* TiTa2WN4 in #156: PET-OMAD-S (machine-learned potential) bulk modulus 308 GPa
* KPF6 in R-3, (11-20) surface, 11.0 Å film: vdW-DF-cx electron affinity 1.23 eV
* Ti3Pd3Si2Ge in #174: RPA@r2SCAN formation energy -0.77 eV/atom
* Zr2Pt3S5Se5 in P3m1, neutral Se vacancy (site 5 of 5), 45-atom cell, from the pure elements: PET-MAD-S 1.6+D3(BJ) (machine-learned potential) formation energy 3.15 eV
* TaWSi4 (110) surface in #123, t_film = 4.6 Å: DFT (PBEsol) surface energy 2.39 J/m2
* BaAl2O4 in #40: DFT (r2SCAN) shear modulus (Hill average) 43.14 GPa, Young's modulus (Hill average) 111.9 GPa, Poisson's ratio (Hill average) 0.296, longitudinal speed of sound in a polycrystal 6.045 km/s, transverse speed of sound in a polycrystal 3.251 km/s, elastic Debye temperature 439.8 K [experiment: BaAl2O4 (P63): Debye temperature 428 K (polycrystal, calorimetric, relaxation calorimetry)]
* ordered Mg0.5Hg0.5S (010) surface in #8, t_film = 5.7 Å: WC electron affinity 3.16 eV
* hexagonal YGaO3 in #185: DFT (PBEsol) lattice constant a 6.037 Å, lattice constant c 11.60 Å [experiment: a = 6.065, c = 11.615 Å]
* BaSrAu4 in P6/mmm, neutral Au vacancy, 24-atom cell, from the pure elements: MACE-MPA-0 (machine-learned potential) formation energy 0.99 eV
* L12 TaCo3 in #221, Be-for-Co substitution, on 1 of 24 sublattice sites: DFT (PBEsol) density of states within about 0.4 eV of the Fermi level 1.018 states/eV per atom
* Yb5Si3 (10-11) surface in #193, t_film = 11.9 Å: MS-PBEl (remark: doubtful: it includes the strain energy of another functional's geometry) surface energy 0.58 J/m2
* NbPt in Pmma: DFT (r2SCAN) density of states within about 0.2 eV of the Fermi level 0.823 states/eV per atom, mean Fermi velocity 4.228 10⁵ m/s
* SrMg2Zn2 (100) surface in #139, t_film = 6.6 Å: hybrid DFT (HSE06) work function 3.18 eV
* Ti5Ni3 (110) surface in #123, t_film = 8.4 Å: DFT (r2SCAN) surface energy 1.95 J/m2
* NbRhAl2 (110) surface in #123, t_film = 4.1 Å: DFT (PBEsol) density of states within about 0.2 eV of the Fermi level 0.448 states/eV per atom
* HfZrSe2Te2 in #6, two-dimensional structure, 1 layer thick: DFT (LDA) (remark: doubtful) work function 5.13 eV
* Hf3TaNb2C6 (010) surface in #12, t_film = 9.6 Å: DFT (PBEsol) calculated band gap 0.00 eV
* Zr6RhSb2 in #157, Pb-for-Sb substitution, on 1 of 6 sublattice sites: AM05 (remark: doubtful: it includes the strain energy of another functional's geometry) substitution energy 1.49 eV
* SrCF (010) surface in #12, t_film = 6.1 Å: HSEsol electron affinity 0.84 eV
* HfZrSn in P4/nmm, (100) surface, 10.2 Å film: DFT (r2SCAN) mean distance to the nearest neighbour 2.954 Å, distance between the film's outermost nuclei 8.555 Å, shortest distance between two atoms 2.872 Å
* YScZnIn in F-43m, neutral In vacancy, 32-atom cell: DFT (r2SCAN) density of states within about 0.4 eV of the Fermi level 0.734 states/eV per atom
* LaYBi2 in #166, neutral Y-on-La antisite, supercell size: 28 atoms, reference: pure elements: DFT (PBEsol) formation energy 0.27 eV
* Cd6S5Se in #10, Br-for-S substitution (site 3 of 3), on 1 of 10 sublattice sites: DFT (PBEsol) density of states within about 0.4 eV of the Fermi level 0.076 states/eV per atom
* double perovskite Sr2AlTaO6 in #225, Ag-for-Ta substitution, on 1 of 4 sublattice sites: MACE-MPA-0 (machine-learned potential) substitution energy 13.37 eV
* CdHgZn3Te5 in #1, neutral Te interstitial, 30-atom simulation cell: hybrid DFT (HSE06) calculated widest gap near the Fermi level 1.179 eV, calculated gap between filled and empty levels 1.179 eV
* Na2PtI6 in #148, two-dimensional structure, thickness of 2 layers: r2SCAN+D3(BJ) electron affinity 5.01 eV
* La8Sn5Te in #82, neutral vacant La site (site 1 of 2), 28-atom simulation cell: DFT (r2SCAN) density of states within about 0.4 eV of the Fermi level 0.604 states/eV per atom
* Sc2Ir6B in Fm-3m: DFT (PBEsol) density of states within about 0.2 eV of the Fermi level 0.445 states/eV per atom, shear modulus (Hill average) 146.5 GPa, Young's modulus (Hill average) 372.9 GPa, elastic constant C11 454.3 GPa, elastic constant C12 183.5 GPa, elastic constant C44 154.4 GPa
* Mg2CdZnTe4 in #8: DFT (r2SCAN) (remark: doubtful: it includes the strain energy of another functional's geometry) energy of mixing from Cd3ZnTe4 and Mg3ZnTe4 in the Cm structure 0.996 meV/atom
* NiSnSb in #31: DFT (PBEsol) density of states within about 0.2 eV of the Fermi level 0.313 states/eV per atom
* RbKAuAs (110) surface in #40, t_film = 12.1 Å: vdW-DF3-opt1 (remark: doubtful: it includes the strain energy of another functional's geometry) surface energy 0.60 J/m2
* LaZnSi in #22: WC density of states within about 0.4 eV of the Fermi level 0.543 states/eV per atom